[PET-OMat-S (machine-learned potential)] trigonal WMoSeTe3 [P3m1, #156], point defect Bi(Te) (site 3 of 3), 1 of 12 replaced (remark: doubtful: it includes the strain energy of another functional's geometry): substitutional energy = 1.29 eV
[PET-OMAD-S (machine-learned potential)] monoclinic Sc2Al3GaN6 [Cm, #8]: Hill shear modulus = 151.3 GPa, Hill-averaged Young's modulus = 369.1 GPa, ω_max(Γ) of the simulation cell = 740.5 cm-1, ΔE_mix vs. C2/m Sc5GaN6 and C2/m Al5GaN6 = 82.68 meV per atom, Hill-averaged Poisson ratio = 0.220, vL (polycrystal) = 9.442 km s⁻¹
[MACE-MPA-0 (machine-learned potential)] Ta3WMo2 [Amm2]: bulk modulus = 284 GPa
[DFT-PBE] B3 aluminum arsenide, point defect Si(Al), 1 of 16 replaced: substitutional energy = 1.96 eV
[DFT-PBE] Ca12N4As3P [Pm]: ΔHf = -1.08 eV/atom
[DFT-PBE] beta-yttrium disilicate [C2/m, #12]: density ρ = 3.919 g/cm3, average nearest-neighbor distance = 1.755 angstrom, length of lattice vector a = 6.917 angstrom, unit-cell edge length b = 9.065 angstrom, c = 4.780 angstrom, lattice parameter β (conventional cell) = 102.0 deg [expt.: density 4.05 g/cm³ (keiviite, monoclinic, thortveitite group), a = 6.873, b = 8.97, c = 4.718 Å (298 K, on the paper's own axes)]
[DFT (LDA)] trigonal HgSnSe3 [P3m1, #156], 2D sheet, 2L: DOS within ~0.2 eV of EF = 0.451 states/eV per atom
[DFT-r2SCAN] tetragonal MgZn4O5 [I4/mmm, #139], (110) facet, 8.5-Å-thick slab: average nearest-neighbor distance = 2.112 angstrom, slab thickness d between the centres of the outermost atoms = 6.444 angstrom, min. internuclear distance = 2.080 angstrom
[PBE+D3(BJ)] monoclinic MgGeO2 [P21/m, #11]: directionally averaged hole effective mass (harmonic mean) = 0.977 m_0
[DFT-PBE] cubic Al4As3P [P-43m, #215], point defect Pb(Al), 1 of 16 replaced: substitutional energy = 2.16 eV
[DFT-PBE] Cs2GeI6 [Fm-3m], (111) surface, 6.5 Å film (remark: doubtful: it includes the strain energy of another functional's geometry): surface energy γ = 0.03 J/m2
[optB86b-vdW] monoclinic W2HfMoS4Se4 [Pm, #6] (remark: doubtful): DOS within ~0.4 eV of EF = 0.320 states/eV per atom
[r2SCAN+rVV10] orthorhombic MnFePBr [Pmm2, #25]: DOS within ~0.2 eV of EF = 0.723 states/eV per atom, average vF = 2.335 10⁵ m/s, spin polarization P close to the Fermi level = -21.52 %, largest on-site spin moment = 3.156 μB
[LAK] rhombohedral Co3PdSi4 [R3, #146], point defect Ga(Si) (next to 6 Co, 1 Pd and 6 Si), Ga doping level: 25% (remark: doubtful: the average over energy may be far from the value at the Fermi level itself, and can even change the other way): DOS within ~0.4 eV of EF = 0.350 states/eV per atom
[HSE06@PBE] tetragonal Li2ClBr [P4/mmm, #123], (110) facet, 21.4-Å-thick slab: computed Eg^dir = 6.503 eV
[r2SCAN+rVV10] rhombohedral SnPS3 [R-3, #148], 2D sheet, 2L: cleavage energy Ecl = 0.25 J/m2